PBE run on Ni6Al7In2 (R3), uniaxially strained by -2.4% along [1-100] finished: volume per atom = 15 Å³ per atom
PBE run on AgScF4 (R-3m) finished: volume per atom = 14 Å³ per atom
PET-MAD-S 1.6 (machine-learned potential) run on In2AlAs3 (P3m1), -3% uniaxial strain along [1-100] finished: volume per atom = 26 Å³ per atom
PBE run on YbMg2Bi2 (P-3m1) finished: volume per atom = 30 Å³ per atom [experiment: volume 29.57 Å³/atom (173 K, diffraction)]
PBE run on Co7Sn4 (P-6m2) finished: volume per atom = 15 Å³ per atom
PBEsol run on CsCl-type CoFe, uniaxially strained by -3% along [110] finished: volume per atom = 11 Å³ per atom [experiment: unstrained CoFe (Pm-3m): volume 11.66 Å³/atom (diffraction)]
PBE run on PdNi3SiGe3 (Pm) finished: volume per atom = 14 Å³ per atom
GFN1-xTB (tight binding) run on In2GaAlN4 (Pm), uniaxially strained by +1% along [010] finished: volume per atom = 15 Å³ per atom
PET-OMat-S (machine-learned potential) run on IrCo2Pt (C2/m), +1% isotropic strain within the (001) plane finished: volume per atom = 13 Å³ per atom
PBEsol run on Hf2ZrNiSi4 (Pm), +2% uniaxial strain along [010] finished: volume per atom = 16 Å³ per atom
PBEsol+D3(BJ) run on Ga2AlAs2Sb (I-4m2) finished: volume per atom = 24 Å³ per atom
RPBE+D3 run on ordered InAs0.5Sb0.5 (P-4m2) finished: volume per atom = 33 Å³ per atom
PET-OMAD-S (machine-learned potential) run on YScIn2N4 (Pm), -1.5% biaxial strain in the (001) plane finished: volume per atom = 12 Å³ per atom
PBE run on Hf2ZrTiO8 (R3m), pressurized to 8 GPa finished: volume per atom = 10 Å³ per atom
PBEsol run on KCuVN2 (P-4m2) finished: volume per atom = 15 Å³ per atom
PBEsol run on MnFePtNi5 (Immm) finished: volume per atom = 11 Å³ per atom
PBE run on hexagonal FeSe finished: volume per atom = 17 Å³ per atom [experiment: volume 17.02 Å³/atom (diffraction)]
PBE+D3(BJ) run on SnReSSe3 (P3m1), -2% biaxial strain in the (0001) plane finished: volume per atom = 21 Å³ per atom
PBE run on InGa3As2Sb2 (P3m1), +0.8% isotropic strain within the (0001) plane finished: volume per atom = 29 Å³ per atom
PET-OMat-S (machine-learned potential) run on MnCo6 (Cmcm) finished: volume per atom = 11 Å³ per atom
MACE-MPA-0 (machine-learned potential) run on Cd4ZnS3Se2 (R3m), +1.6% isotropic strain within the (0001) plane finished: volume per atom = 27 Å³ per atom
PET-OMat-S+D3(BJ) (machine-learned potential) run on ordered W0.5Mo0.5O2 (P-6m2), -2% isotropic strain within the (0001) plane finished: volume per atom = 11 Å³ per atom
Stillinger-Weber (force field) run on 8H-ZnS, +0.8% isotropic strain within the (0001) plane finished: volume per atom = 20 Å³ per atom [experiment: unstrained ZnS (8-layer polytype, P63mc): volume 19.71 Å³/atom (diffraction)]
PBE run on ZrTi2Zn2Sn2 (Fmmm), -2% isotropic strain within the (010) plane finished: volume per atom = 18 Å³ per atom
PBE run on V2S5 (I4/mmm) finished: volume per atom = 29 Å³ per atom
SevenNet-0 (machine-learned potential) run on ordered Sc0.5Al0.5N (I4_1/amd), +0.8% isotropic strain within the (001) plane finished: volume per atom = 10 Å³ per atom
PBEsol run on BiTiO3 (Pm-3m) finished: volume per atom = 12 Å³ per atom
GFN1-xTB (tight binding) run on Ti2HfO5 (Cm), -1.2% isotropic strain within the (001) plane finished: volume per atom = 11 Å³ per atom
rigid-ion Morse (force field) run on TiSi2O6 (C222), uniaxially strained by -1.6% along [010] finished: volume per atom = 15 Å³ per atom
r²SCAN+rVV10 run on MgSnSeTe (P-6m2), pressurized to 0.5 GPa finished: volume per atom = 35 Å³ per atom
r2SCAN run on cubic BaPbO3 (Pm-3m) finished: volume per atom = 16 Å³ per atom [experiment: BaPbO3 (C2/m): volume 15.47 Å³/atom (diffraction)]
r2SCAN run on Pt2HgTe3 (P-3m1) finished: volume per atom = 25 Å³ per atom